First-principles data

ScAu2In, (110) film, about 7 Å thick, with Ag for the outermost Au by DFT-r2SCAN -> WF 4.24 eV
Al2PAs [R-3m], (11-20) surface, 12.7 Å film by DFT-PBE -> WF 4.68 eV
As2 Bi2 Sb2 Se2 Te7, phosphorus dopant on a selenium site (6-fold site) in a sheet, substituted fraction x = 1/4 by DFT-PBEsol (remark: doubtful) -> WF 5.20 eV
PdNiGe2 [Pmc21], (010) surface, 11.9 Å film by DFT-r2SCAN -> WF 4.28 eV
Sn4As3 (tin arsenide) [No. 166], (10-11) surface plane, thickness t = 10.7 Å by DFT-PBE -> WF 4.38 eV
C [R-3m], sheet, 2 layers by DFT (LDA) (remark: doubtful) -> WF 4.50 eV; vs experimental value: C (P63/mmc): work function 4.8 eV (film, 7 layers, Kelvin probe force microscopy in ultra-high vacuum)
LiBaBi [P-6m2], (11-20) surface, 7.3 Å film by PBE+rVV10L -> WF 3.24 eV
rock-salt hafnium(III) nitride [No. 225], (1 1 0) surface plane, thickness t = 9.5 Å by DFT-PBEsol -> WF 3.56 eV; vs experimental value: HfN (Fm-3m): work function 3.7 eV
ThPd2H2 (thorium palladium hydride) [No. 191], (11-20) surface plane, thickness t = 9.2 Å by DFT (LDA) -> WF 4.22 eV
fluorite-type nickel disilicide, (1 1 0) surface plane, thickness t = 9.5 Å by DFT-PBEsol -> WF 4.83 eV; vs experimental value: NiSi2 (Fm-3m): work function 5.03 eV
TaS2 [R-3m], sheet, 1 layer by PBE+D3(BJ) -> WF 5.05 eV; vs experimental value: TaS2 (P63/mmc): work function 5.6 eV
L12 MnNi3 [No. 221], (1 1 1) surface plane, thickness t = 4.0 Å by DFT-PBEsol -> WF 4.88 eV
TaNbC2 (tantalum niobium carbide) [No. 187], (11-20) surface plane, thickness t = 5.5 Å by DFT-PBEsol -> WF 4.12 eV
C49 titanium disilicide, (0 0 1) surface plane, thickness t = 10.7 Å by DFT-PBE -> WF 4.41 eV; vs experimental value: TiSi2 (Fddd): work function 3.95 eV
Zr2CSn MAX phase [No. 194], (11-20) surface plane, thickness t = 5.0 Å by DFT-PBEsol -> WF 3.34 eV
kotulskite (PdTe) [P63/mmc], (11-20) surface, 10.5 Å film by DFT-PBE -> WF 4.66 eV